First-principles data

Compound, Symmetry, Case, Theory, Result, experiment
wurtzite AlAs, -, ε_biax = +3% in the (0001) plane, GFN1-xTB (tight binding), strain energy per atom 15.77 meV per atom; mean biaxial stress (tension positive) 3.667 GPa, -
BiS2, C2/m, +1.6% uniaxial strain along [100], GGA-PBEsol, V/N 23.3 Å3/atom, -
Ga₃Al₃As₅Sb, Cm, ε_biax = +1% in the (001) plane, HSE06@PBE, calculated direct band gap 1.204 eV, -
NbV, Cmmm, ε_biax = -2.4% in the (010) plane, GGA-PBE, electronic density of states near the Fermi level (within about 0.2 eV) 1.474 states/eV per atom; average band velocity magnitude at E_F 4.265 10⁵ m/s; strain energy per atom 13.23 meV per atom; mean biaxial stress (tension positive) -5.961 GPa, -
LaNiC₂, Amm2, -, GGA-PBE, V/N 14.1 Å3/atom, -
LaMnPS, P4/nmm, at p = 8 GPa, r2SCAN+rVV10, calculated electronic band gap 0.00 eV, -
pyrite-type RuS₂, Pa-3, -, GGA-PBEsol, calculated direct band gap 0.799 eV, smallest direct gap = 1.85 eV
CsLiTa2O6, Fm-3m, -, HSE06@PBE, calculated electronic band gap 3.90 eV, -
CuGaS2, Fdd2, -, SevenNet-0+D3(BJ) (machine-learned potential), V/N 18.3 Å3/atom, CuGaS2 (I-42d): volume = 18.72 Å³/atom (diffraction)
ZrPtS₄, P2/m, "under uniaxial strain of +3% in the [001] direction, other dimensions fixed", PBE+D3(BJ), strain energy per atom 5.107 meV per atom; uniaxial tensile stress (negative in compression) 2.684 GPa, -
Ag2S, P21/m, -, PET-OMat-S (machine-learned potential), E − E(Cmcm) 0.00 meV per atom, -
LiSn3O4, Cmmm, at 20 GPa, GGA-PBE, V/N 12.3 Å3/atom, -